Simulation summary

r²SCAN run on CsCO3 [P2_1/c] finished: distance to the convex hull = 52 meV atom⁻¹, atomisation energy per atom = 4.89 eV atom⁻¹, density ρ = 3.59 g cm⁻³
r2SCAN shifted to the HSE06 gap run on Nb5O12F [Pmma] finished: refractive index in the long-wavelength limit = 2.34, optical dielectric constant = 5.49, n at 589 nm = 2.44, Δn (long-wavelength limit) = 0.414, optical birefringence at 589 nm = 0.494, Abbe's number = 18
r2SCAN+U run on Ca2Cr2O7 (calcium chromium oxide) [C2/m] finished: mean combined spin moment of each Cr atom and the polarization it induces = 1 Bohr magnetons
r²SCAN run on Fe3B (iron boride) [Cmcm] finished: free-carrier plasma energy without interband screening = 5.04 eV, minimum unscreened plasma energy over polarizations = 4.98 eV, lowest-energy plasmon = 23.29 eV, localized surface plasmon resonance quality factor −ε1/ε2 at 633 nm = 0.05, absorptance averaged over the solar spectrum in the opaque limit = 39 %, T_vis of a 10 nm film = 22 %
r²SCAN run on Y-Cu-In compound Y3Cu2In [P4/mmm] finished: elastic tensor component C11 = 109 GPa, elastic tensor component C12 = 42.3 GPa, elastic tensor component C13 = 55.9 GPa, elastic tensor component C33 = 105 GPa, elastic tensor component C44 = 41.2 GPa, elastic tensor component C66 = 37.2 GPa
r²SCAN run on Ta-Al compound Ta3Al [Cmcm] finished: free-carrier plasma energy without interband screening = 2.90 eV, minimum unscreened plasma energy over polarizations = 2.62 eV, lowest-energy plasmon = 20.80 eV, absorptance averaged over the solar spectrum in the opaque limit = 41 %, T_vis of a 10 nm film = 19 %, energy width ΔE of the hyperbolic window = 0.00 eV
r2SCAN+U run on CdCo2F6 (cadmium cobalt fluoride) [P-31m] finished: average electron effective mass = 0.50 m_e
r2SCAN+rVV10 run on Ag2AsSe2S [Cmc21] finished: D(EF) = 0.27 per eV per atom
r2SCAN+rVV10 run on C8H8HgN4S2 [Fdd2] finished: atomic volume = 11.9 A^3/atom; vs experimental value: volume 12.40 Å³/atom (100 K, diffraction)
r²SCAN run on AgPdSnSe4 (silver palladium tin selenide) [Imma] finished: ωp = 2.53 eV, r.m.s. Fermi speed = 4.19 ×10⁵ m/s, product of electrical resistivity ρ and carrier mean free path λ = 33.5 ×10⁻¹⁶ Ω m², minimum plasma frequency = 2.27 eV, maximum plasma frequency = 2.86 eV, product of resistivity and electron mean free path along the most favourable axis = 24.5 ×10⁻¹⁶ Ω m²
r2SCAN+rVV10 run on CH2N6O2 [P-1] finished: average electron effective mass = 7.00 m_e
r²SCAN run on Mn6AlP4 (manganese aluminum phosphide) [P-6m2] finished: Bader partial charge averaged over Mn sites = 0.59 e, Bader partial charge averaged over Al sites = 1.72 e, Bader partial charge averaged over P sites = -1.32 e
r2SCAN+U run on LiUBrF4 [C2/m] finished: Bader partial charge averaged over Li sites = 0.92 e, Bader partial charge averaged over U sites = 2.78 e, Bader partial charge averaged over Br sites = -0.62 e, Bader partial charge averaged over F sites = -0.77 e
r²SCAN run on ZrPd7Sb2 (zirconium palladium antimonide) [I4/mmm] finished: reflectivity (450 nm) = 58 %, reflectivity (550 nm) = 61 %, reflectivity (633 nm) = 61 %, reflectivity (650 nm) = 61 %
r²SCAN run on WMoSi4 [C2/m] finished: formation energy = -0.39 eV atom⁻¹
r2SCAN+rVV10 run on CsRe3Se4Br2 [P2_1/c] finished: atomic volume = 27.5 A^3/atom; vs experimental value: volume 27.45 Å³/atom (diffraction)